PBEsol gives In<sub>2</sub>GaN<sub>3</sub> (P-4m2) a mean atomic volume of 14.0 Å^3/atom. When UPb (I41/amd) is measured, the volume is 27.57 Å³/atom (diffraction). rVV10 gives UPb (Pm-3m) a mean atomic volume of 28.8 Å^3/atom.